Calculated properties

Ti3WCu2 (P4/mmm, No. 123) was studied in PBEsol, where its compression modulus equals 156 GPa.

Ga2Al2N3P (P3m1, No. 156) (+0.8% [1-100] uniaxial strain) was studied in HISS, where its DOS within ~0.2 eV of EF equals 0.013 states/eV per atom.

ordered Mg0.25Cd0.5Hg0.25Te (Pm, No. 6) (under 2 GPa) was studied in PBE0, where its volume equals 33 Å^3/atom.

Ti (P6/mmm) was studied in r2SCAN, where its lattice parameter along the a axis equals 4.568 Å, its lattice parameter c equals 2.825 Å, its mass density equals 4.671 g/cm³ and its mean nearest-neighbour distance equals 2.700 Å. As measured, Ti (P6/mmm) has a = 4.625, c = 2.813 Å (ω). As measured, Ti (phase not stated) has a density of 4.51 g/cm³ (one of several solid forms).

Within HSE06, cotunnite (PbCl2) (Pnma, No. 62) (under 4 GPa) is found to have a computed band gap Eg of 4.7 eV. Measurements on PbCl2 (Pnma) find a band gap of 4.86 eV (probably a direct gap, at an unstated temperature, from optical spectra, on microcrystals embedded in NaCl).

Cu2HgZrSe2Te2 (Fmm2) was studied in r2SCAN, where its maximum first-shell bond length around selenium equals 2.747 Å.

Within PBEsol, Ca4MgTe3S2 (Imm2, No. 44) is found to have a me* of 0.44 m0.

Within r2SCAN, Na2TlCl3 (Immm, No. 71) is found to have a mass density of 3.756 g/cm³, a mean nearest-neighbour distance of 2.827 Å, a lattice parameter along the a axis of 4.079 Å, a unit-cell parameter b of 6.090 Å, a lattice parameter c of 12.70 Å and an average distance from the Na site to its 6 nearest neighbors of 2.911 Å.

Within GAM, CaCu2Se2 (P-3m1, No. 164) is found to have a volume of 22 Å^3/atom.

Within r2SCAN, pyrochlore In2Ge2O7 is found to have a mass density of 7.004 g/cm³, a mean nearest-neighbour distance of 1.945 Å, a lattice parameter along the a axis of 9.738 Å and a mean Ge–neighbor distance (6 nearest neighbors) of 1.884 Å.

Within r2SCAN, Ti6Nb4CoPd (I4/mmm, No. 139) (remark: without LO-TO splitting) is found to have an ω_max(Γ) of 268 cm-1.

Sc2Zr2FeRuCo2 (I4mm, No. 107) was studied in HSE06, where its lowest ω_opt(Γ) (< 0 if imaginary) equals 133.2 cm-1.

Ca2Sn3As (Cm, No. 8) was studied in HISS, where its DOS within ~0.4 eV of EF equals 0.307 states/eV per atom and its mixing energy relative to CaSn2 and CaAs2 in the Cmcm structure equals -6.392 meV/atom.

Within SevenNet-l3i5+D3(BJ) (machine-learned potential), LiNbF6 (Fm-3m) (remark: without LO-TO splitting) is found to have an ω_max(Γ) of 677 cm-1.

Within r2SCAN, Rb2PbCd2Te4 (C2/m, No. 12) (remark: without LO-TO splitting) is found to have an ω_max(Γ) of 161 cm-1.

Within r²SCAN+rVV10, NiTe (R-3m) is found to have a volume of 20 Å^3/atom. As measured, NiTe (P63/mmc) has a volume of 18.45 Å³/atom (diffraction).

ordered Na1.5Li0.5SrO2 (Cm, No. 8) was studied in PBEsol, where its volume equals 14 Å^3/atom.

Within PET-OMat-S (machine-learned potential), ordered Sn0.5Si0.5SSe (C2, No. 5) is found to have a volume of 29 Å^3/atom.

Fr2MoOI5 (I4mm) (-1.5% uniaxial strain along [110]) was studied in HSE06 (remark: not the ground state), where its lattice parameter along the a axis equals 8.307 Å, its lattice parameter c equals 11.82 Å, its mass density equals 4.855 g/cm³, its mean nearest-neighbour distance equals 2.859 Å, its shortest Fr–neighbor distance in the first coordination shell equals 4.144 Å and its maximum first-shell bond length around francium equals 4.284 Å.

Within r2SCAN, LaY3 (P-6m2) (on the lattice of LaSc3) is found to have a mean nearest-neighbour distance of 3.338 Å and an average distance from the Y site to its 12 nearest neighbors of 3.391 Å.

Within r2SCAN, BaCaPBr (R-3m) is found to have a mass density of 3.507 g/cm³, a mean nearest-neighbour distance of 3.052 Å, a lattice parameter along the a axis of 4.875 Å and an average distance from the P site to its 4 nearest neighbors of 2.926 Å.

Hf2W2CN2 (Imm2, No. 44) was studied in PBEsol, where its compression modulus equals 298 GPa.

Within PBEsol, Zr4CN3 (R-3m) (+3% shear strain between [0001] and [1-100]) is found to have a lowest ω_opt(Γ) (< 0 if imaginary) of 120.2 cm-1.

ScInS2 (R3m, No. 160) was studied in PET-OMat-S (machine-learned potential), where its ΔEf equals -1.3 eV per atom.